Calculated properties

At the rSCAN level, Ta2NbSi6 [C222, no. 21] (at the lattice parameters of Ta2NbGe6) shows a computed band-gap energy of 0.0 eV.

According to RPBE, Pd9In2Sn [P-3m1, no. 164] has a computed band-gap energy of 0.0 eV.

According to HSE06, Li5NCl2 [R-3m] has a computed band-gap energy of 3.1 eV.

At the LAK level, ordered Sn0.25Ge0.125Si0.625 [Cm, no. 8] (under uniaxial strain of +1% in the [100] direction) shows a computed band-gap energy of 0.2 eV.

At the PBEsol level, AlBiO4 [P3121] shows a computed band-gap energy of 1.2 eV.

At the r2SCAN0 level, YIn3Ga2N6 [P3m1, no. 156] shows a computed band-gap energy of 2.8 eV.

At the PW91 level, PbZnSeTe [R3m] (on the lattice of PbSnSeTe) shows a computed band-gap energy of 0.6 eV.

According to PBEsol, In2GaN3 [Pm] (+2.4% uniaxial strain along [010]) has a computed band-gap energy of 0.0 eV.

According to MS2, InGa2AsSb2 [I-4m2, no. 119] (under uniaxial strain of +1% in the [100] direction) has a computed band-gap energy of 0.0 eV.

At the HSE06@PBE level, Na3NbO8 [I-42m, no. 121] ((001)-plane biaxial strain: +2%, cell clamped out of plane) shows a computed band-gap energy of 5.1 eV.

When LaGaO3 (orthorhombic perovskite, Pnma) is measured, the band gap is 4.4 eV. At the GW (G0W0 from PBE) level, cubic LaGaO3 shows a computed band-gap energy of 4.6 eV.

At the r2SCAN level, InLiO [P4/mmm] (+1.6% biaxial strain in the (110) plane) shows a computed band-gap energy of 0.0 eV.

At the GW (G0W0 from PBE) level, HgClI [P-4m2, no. 115] shows a computed band-gap energy of 1.5 eV.

As measured, TlTaS3 (Pnma) has an optical gap of 0.78 eV (at an unstated temperature). According to LAK, TlTaS3 [Pnma, no. 62] has a computed band-gap energy of 0.9 eV.

In the lab, unstrained Ag3SbS3 (pyrargyrite, R3c) shows a band gap of 1.8 eV. At the GLLB-SC level, pyrargyrite (Ag3SbS3) ((0001) biaxial strain, ε = +2.4%) shows a computed band-gap energy of 1.1 eV.

According to HSE06@PBE, Mg3ZnO4 [P-3m1] (P-3m1 order with 25% unlike pairs) has a computed band-gap energy of 3.9 eV.